Computed values

Compound & Space group & Method & Remark & Volume [Å³ per atom] & lab value \\
\hline
L10 FeNi & P4/mmm & EAM (force field) & - & 10.3 & volume 11.49 Å³/atom (diffraction) \\
tetragonal NpPd$_{2}$Si$_{2}$ (neptunium palladium silicide) & I4/mmm & PBEsol & not the ground state & 16.5 & - \\